| crystal | symmetry | system | functional | remark | top optical phonon [cm-1] | observed |
|---|---|---|---|---|---|---|
| chromium molybdenum nitride CrMoN2 | Pmm2, orthorhombic | - | PET-OMat-S (machine-learned potential) | without LO-TO splitting | 612 | - |
| cadmium zinc oxide CdZnO2 | P3m1, trigonal | - | PBE+D3 | without LO-TO splitting | 519 | - |
| barium cadmium phosphide BaCd2P2 | P-3m1, trigonal | biaxially strained by -0.5% in the (11-20) plane | DFT-PBE | without LO-TO splitting | 247 | unstrained BaCd2P2 (P-3m1): highest zone-centre phonon = 262 cm⁻¹ (powder, Raman) |
| HfSb | Pm-3m | - | DFT-PBEsol | without LO-TO splitting | 135 | - |
| L12 AuAg3 | Pm-3m, cubic | using the Ag3In cell parameters | DFT-PBEsol | without LO-TO splitting | 144 | - |
| Li3Sb | Fm-3m | +2.4% biaxial strain in the (111) plane, other dimensions held | DFT-PBE | without LO-TO splitting | 333 | - |
| MgAgZn2 intermetallic | Fm-3m, cubic | at 12 gigapascals | DFT-PBEsol | without LO-TO splitting | 296 | - |
| BiAsSeTe2 | R3m, rhombohedral | using the BiSbSeTe2 cell parameters | PET-MAD-S 1.6+D3(BJ) (machine-learned potential) | without LO-TO splitting | 189 | - |
| Cd2PCl | P3m1, trigonal | - | PBE+D4 | without LO-TO splitting | 295 | - |
| cadmium mercury sulfide CdHgS2 | P-4m2, tetragonal | - | DFT (r2SCAN) | without LO-TO splitting | 279 | - |
| argutite (GeO2) | - | uniaxially strained by +2% along [001], zero transverse strain | DFT-PBEsol | without LO-TO splitting | 796 | unstrained GeO2 (rutile, P42/mnm): highest zone-centre phonon = 870 cm⁻¹ (single crystal, B2g, Raman) |
| Ge2GaSbTe5 | R3m, rhombohedral | - | rev-vdW-DF2 | without LO-TO splitting | 187 | - |